DFT results

At the r2SCAN level, rhombohedral Os₄Be₂Si₃ (space group R3̄m) shows a net magnetic moment μ of 0.0 Bohr magnetons per atom. According to PBE, alpha-ferric oxyhydroxide has a mean atomic volume of 9 A^3/atom. Experiment gives it a volume of 8.63 Å³/atom (273 K, diffraction). According to r2SCAN, rhombohedral RbReF₆ (space group R3̄m) has a ρ of 4.84 g/cm3, an energy relative to competing phases of -49 meV per atom and a cohesion energy of 4.34 eV per atom. At the PBE level, cubic MnV₂O₄ shows a net magnetic moment μ of 0.1 Bohr magnetons per atom. As measured, it has a saturation moment per atom of 0.3 μB (spinel). At the r2SCAN level, rhombohedral Li₃Ni₄PtGa₂ (space group R3̄m) shows a rigidity modulus of 59 GPa and an elastic modulus of 154 GPa. According to r2SCAN, Mg2ScCr3O8 (space group C2) has a mean atomic volume of 11 A^3/atom. According to r2SCAN, tetragonal FeCo₂ (space group I4/mmm) has a calculated band-gap energy of 0.0 eV. According to r²SCAN+U, orthorhombic NaMn₂F₆ (space group Cmmm) has a net magnetic moment μ of 0.0 Bohr magnetons per atom. According to r²SCAN+U, triclinic LiCo₃O₅ (space group P1̄) has a calculated minimum direct band gap of 1.43 eV. According to r²SCAN+rVV10, rhombohedral TlBe₂(BO₃)F₂ (space group R32) has an E_form of -2.8 eV per atom. According to PBE, orthorhombic CrTa₂O₆ (space group Immm) has a ρ of 7.60 g/cm3, an energy relative to competing phases of 83 meV per atom and a cohesion energy of 6.84 eV per atom. According to PBE, trigonal BaGaGeH (space group P3m1) has an E_form of -0.5 eV per atom. According to r2SCAN, tetragonal Hf₂Ti₃Nb₃Ge₂ (space group I4̄m2) has a net magnetic moment μ of 0.0 Bohr magnetons per atom. At the r²SCAN+U level, monoclinic Ba₂SmMoO₆ (space group C2/m) (remark: 4f moments left out) shows a net magnetic moment μ of 0.0 Bohr magnetons per atom. According to r2SCAN, rhombohedral FeCrF₆ (space group R3̄) has a ρ of 3.83 g/cm3, an energy relative to competing phases of 2 meV per atom and a cohesion energy of 4.54 eV per atom. At the r²SCAN+D4 level, tetragonal actinium oxybromide (AcOBr) (space group P4/nmm) shows a mean atomic volume of 23 A^3/atom. Experimentally, AcOBr (P4/nmm) has a volume of 22.62 Å³/atom (diffraction). At the r2SCAN level, cubic PaPd₂Sn (space group Fm3̄m) shows an E_form of -0.6 eV per atom. According to r2SCAN, hexagonal VMoPd₆ (space group P6₃/mmc) has a net magnetic moment μ of 0.0 Bohr magnetons per atom. At the r²SCAN+D4 level, S8O (space group P21) shows a net magnetic moment μ of 0.0 Bohr magnetons per atom. According to r2SCAN, Pt3Ga (space group I4/mmm) has a ρ of 18.05 g/cm3, an energy relative to competing phases of 136 meV per atom, a cohesion energy of 5.31 eV per atom and a DOS at the Fermi level of 0.89 per eV per atom. According to r2SCAN, orthorhombic GdCrB₄ (space group Cmmm) has a rigidity modulus of 205.8 GPa and an elastic modulus of 459 GPa. According to r2SCAN, monoclinic CaFe₂S₄ (space group C2/c) has a mean atomic volume of 23 A^3/atom. At the r²SCAN+U level, monoclinic Li₇VF₉ (space group Cm) shows a calculated band-gap energy of 3.9 eV. At the HSEsol level, KAlSiS4 (space group I-4) shows an E_form of -1.1 eV per atom.